Simulation summary

1. SrIrRhSe6 in P312, no. 149: PBEsol+SOC calculated bandgap 0.00 eV
2. orthorhombic BaSi2 in Pnma: TASK calculated direct band gap 1.566 eV [observed: BaSi2 (Pnma): smallest direct gap 1.39 eV (film, 500 nm, 295 K, direct absorption edge from photocurrent spectrum)]
3. Zr2TaIn in P4/mmm: DFT-PBEsol lowest ω_opt(Γ) (< 0 if imaginary) 117.2 cm⁻¹, basal-plane resistivity due to electron-phonon scattering at 300 K 38.36 μΩ-cm, phonon-limited electrical resistivity ρ_c at 300 K 119.4 μΩ-cm, electron-phonon interaction constant lambda 0.876, electronic mean free path ℓ at 300 K 2.457 nm
4. Ir2Si3 in P-3m1, no. 164: DFT (r2SCAN) density of electronic states g(E) within roughly 0.2 eV on either side of the Fermi level 0.203 states/eV per atom, direction-averaged Drude plasma frequency 4.698 eV, free-carrier plasma energy in the ab plane 5.277 eV, Drude ħω_p (c-axis component) 3.246 eV, direction-averaged ρλ 19.53 10⁻¹⁶ Ω m², bulk resistivity × MFP, basal plane 16.07 10⁻¹⁶ Ω m²
5. CdGa2O4 (cadmium gallate) in Imma, no. 74: DFT-PBEsol calculated bandgap 0.70 eV [observed: CdGa2O4 (Fd-3m): band gap 3.5 eV (powder, diffuse reflectance)]
6. GeO2 (germanium dioxide) in I4/m, no. 87: hybrid DFT (HSE06) calculated bandgap 5.05 eV [observed: GeO2 (amorphous): optical gap 5.6 eV (absorption edge, fused glass)]
7. Au2Te2S in C2/m: optB86b-vdW density of electronic states g(E) within roughly 0.2 eV on either side of the Fermi level 0.249 states/eV per atom
8. ordered RhCd0.5Hg1.5 in Cmmm, no. 65: MS0 atomic volume 17.6 Å³ per atom